Volume, by material and method

Li2Ba7Pb2P12O40 (P-1): calculated: DFT (PBEsol) 14.31 Å³/atom; hybrid DFT (HSE06) 14.79 Å³/atom; DFT (r2SCAN) 14.46 Å³/atom | experiment: 14.33 Å³/atom (296 K, diffraction)
orthorhombic Pr2NiO4 (Cmce): calculated: r2SCAN+U 13.35 Å³/atom | experiment: 13.16 Å³/atom (diffraction)
La3HfBi5 (P63/mcm): calculated: r2SCAN+rVV10 30.14 Å³/atom; DFT (r2SCAN) 30.71 Å³/atom | experiment: 29.77 Å³/atom (293 K, diffraction)
Cu2Te2O5Cl2 (P-4): calculated: r2SCAN+U 17.06 Å³/atom; DFT (r2SCAN) 17.02 Å³/atom | experiment: 16.68 Å³/atom (diffraction)